Within PET-OMAD-S (machine-learned potential), Ti3NbPt2 intermetallic [No. 123] is found to have a volume of 15.7 Å^3/atom.

Au3GaBi2 intermetallic [No. 139] was studied in PBEsol, where its volume equals 23.1 Å^3/atom.

In experiments on unstrained CuS (P63/mmc), the volume is 16.97 Å³/atom (diffraction). copper monosulfide (CuS) [No. 186] (under biaxial strain of +2.4% in the (0001) plane) was studied in HSE06, where its volume equals 17.7 Å^3/atom.

gamma-InSe [R3m] (+1.5% uniaxial strain along [1-100]) was studied in PET-OMAD-S+D3(BJ) (machine-learned potential), where its volume equals 27.5 Å^3/atom.

Within PBEsol, the barium indium gallium oxide Ba6InGaO10 [No. 121] (under biaxial strain of -1.5% in the (001) plane) is found to have a volume of 16.9 Å^3/atom.

Fr4Au4Se3S [Imm2] (at 3 GPa) was studied in r2SCAN, where its volume equals 32.9 Å^3/atom.

Mn2 Pb2 S3 Te1 [No. 6] was studied in r2SCAN+rVV10 (remark: not the ground state), where its volume equals 28.1 Å^3/atom.

HfRuI6 [P-31m] was studied in HSE06+D3, where its volume equals 37.9 Å^3/atom.

Mg2 N1 O1 Sc6 [No. 225] was studied in r2SCAN, where its volume equals 18.2 Å^3/atom.

B1 C1 Rb1 [No. 194] was studied in HSE06, where its volume equals 12.7 Å^3/atom.

Within r2SCAN, the potassium magnesium copper sulfide KMgCuS2 [No. 13] is found to have a volume of 23.6 Å^3/atom.

In the lab, unstrained CaSi (Cmcm) shows a volume of 24.22 Å³/atom (diffraction). Within r2SCAN, CrB-type CaSi [Cmcm] (-2% uniaxial strain along [100]) is found to have a volume of 23.4 Å^3/atom.

When unstrained MoIr3 (P63/mmc) is measured, the volume is 14.29 Å³/atom (diffraction). D019 MoIr3 (under biaxial strain of +2.4% in the (11-20) plane) was studied in PET-MAD-S 1.6 (machine-learned potential), where its volume equals 15.0 Å^3/atom.

In the lab, SiSe2 (Ibam) shows a volume of 28.28 Å³/atom (diffraction). Within optB88-vdW, silicon diselenide (SiSe2) [No. 186] is found to have a volume of 22.2 Å^3/atom.

When InP (F-43m) is measured, the volume is 25.03 Å³/atom (diffraction). Within LDA, rock-salt indium phosphide is found to have a volume of 19.8 Å^3/atom.

Within SevenNet-0 (machine-learned potential), CuAuSn intermetallic [No. 107] is found to have a volume of 18.4 Å^3/atom.